First-principles data

HSE12s gives a SrGeTeO₆(112̄0) slab (P312) (5.1 Å film) an ionization potential (IP) of 7.39 eV.

DFT-PBEsol gives a Rb₂PdSSe(100) slab (Cmc2₁) (3.7 Å film) an ionization potential (IP) of 3.01 eV.

hybrid DFT (HSE06) gives a BaHAt(100) slab (P4/nmm) (14.2 Å film) an ionization potential (IP) of 5.01 eV.

SCAN gives an AcOH(110) slab (F4̄3m) (8.3 Å film) an ionization potential (IP) of 4.37 eV.

DFT (LDA) predicts that the neutral Se vacancy (VSe) (next to 3 Bi) in a sheet of BiAsSe₃ (45-atom cell) (remark: doubtful) has an ionization potential (IP) of 5.57 eV.

DFT (r2SCAN) predicts that the (100) surface of NaHgPS4 (I-4) (12.7 Å film) (remark: doubtful: the cells may differ in a second way, such as a distortion that only some of them made, so their differences needn't come from the stated change) has an ionization potential (IP) of 5.90 eV.

hybrid DFT (HSE06) gives the (100) facet of cesium telluride Cs₂Te₃ (Immm) (4.4 Å film) an ionization potential (IP) of 3.90 eV.

SCAN+rVV10 predicts that an ilmenite-type calcium stannate(112̄0) slab (11.0 Å film) has an ionization potential (IP) of 6.56 eV. In the lab, CaSnO3 (Pnma) shows an ionisation energy of 8.305 eV (film, 12 nm, in situ UPS).

TM predicts that the (001) surface of In2S2Se (C2/c) (11.9 Å film) has an ionization potential (IP) of 6.39 eV.

HISS predicts that the (100) facet of mercury zinc selenide Hg₂Zn₃Se₅ (Imm2) (8.2 Å film) has an ionization potential (IP) of 6.43 eV.

DFT-PBEsol gives an AgZnAsO₄(100) slab (I4̄) (7.5 Å film) an ionization potential (IP) of 6.55 eV.

DFT-PBEsol predicts that neutral S on the Se site (SSe) in a sheet of Ga₄TeSeS₂ (32-atom cell) (remark: doubtful) has an ionization potential (IP) of 5.61 eV.